AlBNP (space group P3m1), (11-20) surface, 9.5 Å film / DFT (PBEsol) / electron affinity 3.50 eV
Al2 Ge1 O7 Si1(0 1 0) surface (space group Cm), thickness t = 7.8 Å / DFT-LDA / electron affinity 4.77 eV
rhombohedral indium monoselenide, two-dimensional crystal, 2 layers thick / PBE+D3(BJ) / electron affinity 4.59 eV [observed: InSe (layered, R3m): electron affinity = 4.45 eV (few layers)]
Bi3 Sb1 Te6 (space group Pm), two-dimensional crystal, 1L / DFT-LDA / electron affinity 4.61 eV
3R-molybdenum disulphide (space group R3m), two-dimensional crystal, 1L / HSE06@PBE / electron affinity 3.87 eV [observed: MoS2 (P63/mmc): electron affinity = 4 eV]
Ga2TeSe (space group P3m1), sheet, 3 layers / HSE06@PBE (remark: doubtful) / electron affinity 3.60 eV
O4 S1 Se1 Ti1 Zr1, two-dimensional crystal / DFT-LDA (remark: doubtful) / electron affinity 5.32 eV
rock-salt scandium nitride(0 0 1) surface, thickness t = 6.7 Å / DFT (PBE) / electron affinity 3.38 eV
anatase-type zirconium dioxide(1 1 0) surface, thickness t = 7.1 Å / DFT (PBEsol) / electron affinity 2.64 eV [observed: ZrO2 (phase not stated): electron affinity = 2.4 eV]
B1 Li1 Se2(11-20) surface (space group P3m1), thickness t = 8.8 Å / DFT-LDA / electron affinity 3.40 eV
HfZrO4 (space group P21/m), (010) surface, 5.4 Å film / HSE06@PBE / electron affinity 1.60 eV
ordered Ga<sub>0.5</sub>Al<sub>0.5</sub>As(11-20) surface (space group R3m), thickness t = 8.0 Å / DFT (PBEsol) / electron affinity 4.22 eV